Computed values

At the DFT-LDA level, the (0001) surface of ScInO3 (R-3) (4.8 Å film) (remark: doubtful: it includes the strain energy of another functional's geometry) shows an E_surf of 1.53 J/m².
At the HSE06@PBE level, MgZn3O4 (Amm2) shows a computed bandgap energy of 2.99 eV. When Mg0.25Zn0.75O (alloy, wurtzite, P63mc) is measured, the band gap is 3.8 eV (film, 300 K, optical absorption).